formula; symmetry; case; theory; remark; result; measured
AsGeV; I4mm, tetragonal; -; r2SCAN meta-GGA; -; "density of states within about 0.2 eV of the Fermi level 0.509 states/eV per atom; mean Fermi velocity 3.327 10⁵ m/s"; -
delafossite CuO2Y; R-3m, rhombohedral; +1% uniaxial strain parallel to [11-20]; r²SCAN+D3(BJ); -; "lowest optical phonon at the zone centre (negative if imaginary) 126.1 cm⁻¹; mean electronic relative permittivity 4.645; long-wavelength refractive index (mean over directions) 2.155"; -
CuNbO3; R-3, rhombohedral; -; DFT (PBEsol); -; calculated smallest direct gap 1.185 eV; CuNbO3 (C2/m): smallest direct gap 2.09 eV (powder, diffuse reflectance)
rhombohedral LaGaO3; R-3c; +3.6% uniaxial strain along [1-100]; r²SCAN+D3(BJ); -; static dielectric constant 31; unstrained LaGaO3 (Pnma): static permittivity 25 (single crystal)
BaPt2In2; I4/mmm; -; DFT (PBEsol); -; "resistivity from phonons at 300 K (in the basal plane) 16.27 μΩ cm; resistivity from phonons at 300 K (along c) 24.08 μΩ cm; electron-phonon coupling constant λ 0.449; electrons' mean free path at 300 K 7.241 nm"; -
CdHg4SeTe4; R3m; +1.5% biaxial strain in the (11-20) plane; HSE06 hybrid DFT; -; volume 35 Å³ per atom; -
NiAs-type palladium monotelluride; -; +2.4% strain along the [1-100] axis, no transverse cell relaxation; r²SCAN+rVV10; doubtful; mean Fermi velocity 5.743 10⁵ m/s; -
ISbZn; Cmcm, orthorhombic; -; rVV10; -; formation energy -0.5 eV per atom; -